First-principles data

rhombohedral InGaN₂ [R-3m] (under an applied pressure of 3 GPa) was studied in PBEsol (remark: without LO-TO splitting), where its maximum zone-center phonon frequency (no LO-TO splitting) equals 575 cm-1. Within WC, tetragonal IrTiCu₆ [P4/mmm] (remark: doubtful: it includes the strain energy of another functional's geometry) is found to have a formation enthalpy of 0.1 eV/atom. Within r²SCAN, monoclinic Pt₃IrSi₂ [Cm] is found to have an average Ir-site bond length (4 nearest neighbors) of 2.430 Å. Within PBEsol, orthorhombic SrCuInS₃ [Cmcm] is found to have a Hill shear modulus of 19.61 GPa, a Young's modulus (Voigt–Reuss–Hill average) of 52.99 GPa, a Poisson's ratio (Voigt–Reuss–Hill average) of 0.351, a polycrystalline longitudinal sound velocity of 4.146 km/s and a polycrystalline transverse sound velocity of 1.985 km/s. Within r2SCAN+D3(BJ), KMgAuSe2 [P2/c] is found to have a low-frequency dielectric constant of 9. tetragonal Ba₂ZnIn [P4/mmm] was studied in PBEsol, where its density of states within about 0.2 eV of the Fermi energy equals 0.716 states/eV per atom, its mean Fermi velocity ⟨v_F⟩ equals 4.193 10⁵ m/s, its Hill shear modulus equals 16.32 GPa, its Young's modulus (Voigt–Reuss–Hill average) equals 40.24 GPa, its elastic constant C11 equals 51.49 GPa and its elastic constant C12 equals 5.62 GPa. Within LAK, trigonal VSiGe [P3₂12] is found to have a density of states within about 0.2 eV of the Fermi energy of 0.516 states/eV per atom. Within PBEsol, B2 PdIn is found to have a density of states within about 0.4 eV of the Fermi energy of 0.347 states/eV per atom, a Hill shear modulus of 33.48 GPa, a Young's modulus (Voigt–Reuss–Hill average) of 92.87 GPa, an elastic constant C11 of 157.1 GPa, an elastic constant C12 of 127.2 GPa and an elastic constant C44 of 56.87 GPa. Tb2MnCo3Si4 [C222] was studied in PET-OMat-S (machine-learned potential), where its bulk modulus equals 141 GPa. Within HSE06, trigonal GeSi₅ [P3m1] (under an applied pressure of 1.5 GPa) is found to have a theoretical energy gap of 1.1 eV. Within PBEsol, orthorhombic V₄CuGa [Cmmm] is found to have a density of states within about 0.2 eV of the Fermi energy of 1.372 states/eV per atom, a free-carrier plasma energy averaged over all directions of 3.487 eV and a ρ_0λ averaged over transport directions of 9.530 10⁻¹⁶ Ω m². tetragonal Na₂Bi₂O₂SSe [P4mm] was studied in r2SCAN+D3(BJ), where its volume per atom equals 19 Å³/atom. trigonal AsP₃ [P-3m1] was studied in optPBE-vdW, where its highest zone-center phonon frequency of the computed cell equals 472.5 cm-1 and its alloy formation energy referenced to the P-3m1 phases of phosphorus and arsenic equals 16.75 meV/atom. Within Stillinger-Weber (force field), trigonal Zn₂SSe [P3m1] (+2.25% [0001] uniaxial strain, lateral dimensions fixed) is found to have a strain energy E_s of 5.054 meV/atom and a longitudinal stress in uniaxial tension (+) or compression (−) of 3.300 GPa. Within optPBE-vdW, monoclinic InGaSe₂Te [Cm] (under biaxial strain of -0.75% in the (001) plane) (remark: without LO-TO splitting) is found to have a maximum zone-center phonon frequency (no LO-TO splitting) of 274 cm-1. Within PBEsol, Ba2SnS4 [Ama2] is found to have a low-frequency dielectric constant of 12. Within MACE-MPA-0 (machine-learned potential), rhombohedral Na₂BaSnBr₆ [R3] is found to have a bulk modulus of 15 GPa. tetragonal Pb₂Fe₂OS₂F₂ [I4/mmm] (under biaxial strain of -3% in the (001) plane) was studied in HISS, where its largest single-site spin moment (m_max) equals 3.450 Bohr magnetons, its strain energy E_s equals 19.66 meV/atom and its ⟨σ_∥⟩ (tension positive) equals -6.520 GPa. cubic ScTiRe₄ [F-43m] was studied in r²SCAN, where its density ρ equals 13.94 g/cm3, its mean nearest-neighbor separation equals 2.751 Å, its lattice parameter a equals 7.364 Å and its average Re-site bond length (6 nearest neighbors) equals 2.603 Å. Ta2Zr2Ru [I4/mmm] was studied in PBEsol, where its density of states within about 0.2 eV of the Fermi energy equals 1.017 states/eV per atom, its Hill shear modulus equals 42.65 GPa, its Young's modulus (Voigt–Reuss–Hill average) equals 115.1 GPa, its elastic constant C11 equals 261.2 GPa, its elastic constant C12 equals 119.0 GPa and its elastic constant C13 equals 130.9 GPa. Within r²SCAN, rhombohedral Mg₂Cu₃P [R-3m] (remark: without LO-TO splitting) is found to have a maximum zone-center phonon frequency (no LO-TO splitting) of 328 cm-1. rhombohedral Cd₄SnTe₅ [R3m] (at the lattice parameters of Cd₄ZnTe₅) was studied in r2SCANh+SOC, where its theoretical energy gap equals 1.2 eV. Within LAK, tetragonal BaCrNiAs₂ [I-4m2] (under an applied pressure of 4 GPa) (remark: doubtful) is found to have a magnetic moment of 0.4 μB/atom. Within r2SCAN+rVV10, Lu2Si2O7 [Fd-3m] is found to have a volume per atom of 10 Å³/atom. Experimentally, Lu2Si2O7 (C2/m) has a volume of 12.51 Å³/atom (293 K, diffraction). monoclinic RbNaZnS₂ [C2/c] was studied in HSE06, where its theoretical minimum vertical band gap equals 3.460 eV. Ti2WAl3 [R-3m] was studied in PBEsol, where its formation enthalpy equals -0.2 eV/atom. Within vdW-DF2, orthorhombic vanadium disilicide [Fddd] is found to have a density of states within about 0.2 eV of the Fermi energy of 0.494 states/eV per atom. monoclinic In₂B₂O₄SeS [Cm] was studied in r2SCAN+D3(BJ) (remark: doubtful: it includes the strain energy of another functional's geometry), where its formation enthalpy equals -1.8 eV/atom. CoNiCuSn2 [P3m1] was studied in LAK, where its theoretical energy gap equals 0.0 eV. Within SG4, In2GeTe [I-42d] is found to have a volume per atom of 32 Å³/atom. Within r2SCAN+rVV10, PtInSi [F-43m] is found to have a formation enthalpy of -0.4 eV/atom. trigonal Ga₂AlN₂P [P3m1] was studied in PET-MAD-S 1.6 (machine-learned potential), where its bulk modulus equals 144 GPa.